DFT results

Formula; Symmetry; Case; Theory; Remark; Result; experiment
Ag3AuSe2; R32, #155; -; PET-OMat-S (machine-learned potential); -; volume per atom 26.7 Å³/atom; Ag3AuSe2 (I4132): volume = 20.52 Å³/atom (diffraction)
Sc2C; Fd-3m, #227; -; PET-MAD-S 1.6 (machine-learned potential); -; volume per atom 17.4 Å³/atom; -
V4SnO2Se; P-6m2, #187; -; PBEsol+DMFT; -; "largest screened d-shell local moment in the paramagnetic phase 0.310 μ_B; largest unscreened (instantaneous) d-shell local moment 1.834 μ_B; ratio of the quasiparticle effective mass to the band mass 1.403"; -
Cs2KOBr; P4/mmm; -; r2SCAN+D4; -; ΔH_f -1.53 eV per atom; -
Pt2Cu3; R-3m, #166; +2.4% biaxial strain parallel to (0001); LDA; -; "DOS within ~0.2 eV of E_F 0.388 states/eV per atom; strain energy E_s 16.64 meV atom⁻¹; average of the two in-plane principal stresses (tension taken as positive) 8.265 GPa"; -
ordered In0.75Ga0.25Sb; P-43m, #215; -; BEEF-vdW; -; ΔH_f -0.12 eV per atom; -
FeNi4; Immm, #71; -; r2SCAN; -; "cell length a 2.477 angstrom; cell length b 3.501 angstrom; lattice parameter c 12.43 angstrom; crystal density 8.954 g/cc; mean nearest-neighbor separation 2.456 angstrom"; Fe0.2Ni0.8 (alloy, fcc, Fm-3m): density = 8.65 g/cm³ (298 K)
ZB GaAs; -; under uniaxial strain of +1.5% in the [001] direction; r2SCAN; -; "strain energy E_s 1.367 meV atom⁻¹; uniaxial stress (tension positive) 1.356 GPa"; -
CaRhN; P4/mmm, #123; -; WC; -; "DOS within ~0.2 eV of E_F 0.453 states/eV per atom; average Fermi velocity 6.362 10⁵ m/s"; -
Zr3AgAu5Al3; Imm2, #44; -; N12; -; volume per atom 17.9 Å³/atom; -
PdMnO2; R-3m, #166; -; r2SCAN; -; calculated band gap E_g 0.00 eV; -
La2SbTe; P4/mmm, #123; -; PBEsol; without LO-TO splitting; maximum zone-center phonon frequency (no LO-TO splitting) 154 cm-1; -
Ca2HgGe; Fm-3m, #225; -; r2SCAN-L; doubtful: the gap is so narrow that the bands may be crossed or inverted; calculated band gap E_g 0.11 eV; -
MgS; R3m; -; r2SCAN; without LO-TO splitting; maximum zone-center phonon frequency (no LO-TO splitting) 378 cm-1; MgS (Fm-3m): highest zone-centre phonon = 240 cm⁻¹ (infrared spectroscopy)
AgCuBi; C2/m, #12; -; r2SCAN+SOC; -; volume per atom 21.8 Å³/atom; -
TlCdBiCl6; P312; -; MACE-MPA-0 (machine-learned potential); -; ΔH_f -1.20 eV per atom; -